We ran DFT-PBEsol on the Mn-Al-Sn compound MnAl$_{6}$Sn$_{2}$ [P$\bar{6}$2m] and found that its cell length a is 7.257 angstrom, its lattice parameter c is 3.573 angstrom, its calculated density is 4.629 g/cm³ and its average nearest-neighbour interatomic distance is 2.552 angstrom.
When SiO$_{2}$ [I4$_{1}$/amd] (+0.5% uniaxial strain along [100]) is calculated with DFT-PBEsol, the energy relative to the unstrained structure is 0.178 meV per atom and the tension-positive uniaxial stress is 0.569 GPa.
We ran MACE-MPA-0 (machine-learned potential) on NaO$_{2}$Cl [C2/c] and found that its ΔH$_{f}$ is -0.84 eV/atom. As measured, it has a formation enthalpy of -72.65 kcal/mol, or -0.7876 eV/atom (298 K).
When the Ag-Cd compound Ag$_{7}$Cd [Fmmm] is calculated with hybrid DFT (HSE06), the calculated energy band gap is 0.00 eV.
When the Zr-Ru-Os-Al compound ZrRuOsAl [F$\bar{4}$3m] is calculated with DFT-PBEsol, the DOS within ~0.2 eV of E$_{F}$ is 0.833 states/eV per atom, the average band velocity magnitude at E$_{F}$ is 3.809 10⁵ m/s, the Hill-averaged shear modulus G$_{H}$ is 91.27 GPa, the Hill Young's modulus E$_{H}$ is 240.6 GPa, the stiffness matrix element C11 is 337.0 GPa and the stiffness matrix element C12 is 162.3 GPa.
We ran DFT (r2SCAN) on the Ni-Pt-Ag-Cu compound NiPtAg$_{4}$Cu$_{10}$ [Pm] and found that its cell length a is 4.592 angstrom, its lattice constant b is 2.693 angstrom, its lattice parameter c is 17.15 angstrom, its calculated density is 10.37 g/cm³, its average nearest-neighbour interatomic distance is 2.563 angstrom and its conventional unit cell angle β is 94.48 °.
When the Fe-Co-Ga compound Fe$_{5}$Co$_{6}$Ga [Immm] is calculated with DFT (r2SCAN), the DOS within ~0.4 eV of E$_{F}$ is 0.268 states/eV per atom, the spin polarisation near the Fermi level is 7.37 % and the highest spin moment of any atom is 3.102 Bohr magnetons.
We ran MACE-MPA-0 (machine-learned potential) on the Fe-Ga-Sn compound Fe$_{3}$GaSn$_{2}$ [P6/mmm] (remark: not the ground state) and found that its Hill-averaged shear modulus G$_{H}$ is 55.90 GPa, its Hill Young's modulus E$_{H}$ is 142.7 GPa, its stiffness matrix element C11 is 183.1 GPa, its stiffness matrix element C12 is 85.82 GPa, its stiffness matrix element C13 is 47.02 GPa and its stiffness matrix element C33 is 232.0 GPa.
We ran SevenNet-l3i5 (machine-learned potential) on Sr$_{2}$AuO$_{2}$I [R$\bar{3}$m] (remark: without LO-TO splitting) and found that its highest optical phonon frequency at Γ is 524 cm-1.
When Ta2MnIn [P4/mmm] is calculated with DFT (LDA) (remark: doubtful: it includes the strain energy of another functional's geometry), the ΔH$_{f}$ is 0.01 eV/atom.
When MgCd$_{3}$Se$_{3}$Te [Pmm2] is calculated with SCAN, the volume per atom is 23.6 Å^3/atom.
When tetragonal Bi$_{4}$Ti$_{3}$O$_{12}$ is calculated with MACE-MPA-0+D3(BJ) (machine-learned potential), the ΔH$_{f}$ is -2.30 eV/atom.
We ran mBEEF on CaMgC$_{2}$N$_{4}$ [R$\bar{3}$m] and found that its volume per atom is 12.9 Å^3/atom.
When In3ScO6 [R-3] is calculated with TPSS, the calculated minimum direct band gap is 2.258 eV.
When Cd$_{2}$ZnS$_{3}$ (cadmium zinc sulfide) [Cc] is calculated with r2SCAN0, the calculated minimum direct band gap is 3.464 eV.
We ran DFT-PBEsol on the Y-Au-Pt compound Y$_{2}$AuPt$_{3}$ [P4mm] (remark: without LO-TO splitting) and found that its highest optical phonon frequency at Γ is 179 cm-1.
We ran DFT (r2SCAN) on Ag$_{3}$Cd$_{2}$PO$_{6}$ [C2/m] and found that its average P-site bond length (6 nearest neighbors) is 1.740 angstrom.
We ran HSE06+D3(BJ) on the Ag-Cu-Sn compound Ag$_{8}$CuSn$_{3}$ [P3m1] and found that its calculated energy band gap is 0.00 eV.
When CsRb$_{2}$ReO$_{4}$ (cesium rubidium rhenium oxide) [P$\bar{4}$2c] is calculated with SevenNet-0 (machine-learned potential), the volume per atom is 23.4 Å^3/atom.
We ran MACE-MPA-0 (machine-learned potential) on the Co-Cu-Al compound CoCuAl$_{12}$ [R$\bar{3}$] and found that its K$_{0}$ is 94 GPa.
We ran hybrid DFT (HSE06) on Ge3S2Te4 [P3m1] (+1% biaxial strain in the (0001) plane, other dimensions held) and found that its calculated energy band gap is 0.00 eV.
When VNi$_{2}$Si$_{3}$ (vanadium nickel silicide) [Fmmm] is calculated with DFT (LDA), the DOS within ~0.4 eV of E$_{F}$ is 0.534 states/eV per atom, the spin polarisation near the Fermi level is -1.11 % and the highest spin moment of any atom is 0.242 Bohr magnetons.
When Sr$_{2}$NbN$_{3}$ (strontium niobium nitride) [C2/c] is calculated with SevenNet-0+D3(BJ) (machine-learned potential), the volume per atom is 17.4 Å^3/atom.
When Sn5Pb2Si3 [Imm2] (+1% biaxial strain in the (001) plane) is calculated with DFT-PBEsol, the volume per atom is 31.0 Å^3/atom.
When the Ba-Ir-Pb compound BaIrPb [P4/nmm] is calculated with DFT-PBEsol, the DOS within ~0.2 eV of E$_{F}$ is 0.728 states/eV per atom.
We ran PET-MAD-S 1.6 (machine-learned potential) on In$_{2}$Ga$_{3}$P$_{4}$Sb [R3m] (-3% uniaxial strain along [11-20]) and found that its volume per atom is 23.7 Å^3/atom.
When Mg$_{3}$Zr$_{2}$TaZn$_{3}$Sn$_{3}$ [P$\bar{1}$] (P-1 order with 67% unlike pairs) is calculated with DFT (r2SCAN), the cell length a is 5.950 angstrom, the lattice constant b is 5.988 angstrom, the lattice parameter c is 7.328 angstrom, the calculated density is 7.197 g/cm³ and the average nearest-neighbour interatomic distance is 2.942 angstrom.
When SnTiMoSe$_{6}$ (tin titanium molybdenum selenide) [P3m1] (on the lattice of SnZrMoSe6) is calculated with hybrid DFT (HSE06) (remark: doubtful), the highest spin moment of any atom is 0.116 Bohr magnetons.
When the Co-Ni compound CoNi$_{3}$ [P4/nmm] is calculated with MS0, the magnetic moment per atom is 1.00 μB/atom. In experiments on CoNi3 (alloy, Fm-3m), the saturation moment per atom is 0.9625 μB (magnetic induction).
We ran DFT (r2SCAN) on In$_{3}$Al$_{2}$P$_{2}$N$_{2}$As [Pm] (+3% uniaxial strain along [001], other dimensions held) and found that its average nearest-neighbour interatomic distance is 2.215 angstrom, its shortest bond length from Al to its first coordination sphere is 1.906 angstrom and its maximum first-shell Al–neighbour separation r$_{max}$ is 2.497 angstrom.
We ran DFT (LDA) on C$_{8}$H$_{4}$N$_{2}$S$_{2}$ [P2$_{1}$/c] and found that its calculated minimum direct band gap is 2.912 eV.
We ran DFT-PBEsol on Rh [R$\bar{3}$m] (at 4.5 GPa) and found that its volume per atom is 13.3 Å^3/atom. Experiment gives Rh (Fm-3m) at ambient pressure a volume of 13.75 Å³/atom (diffraction).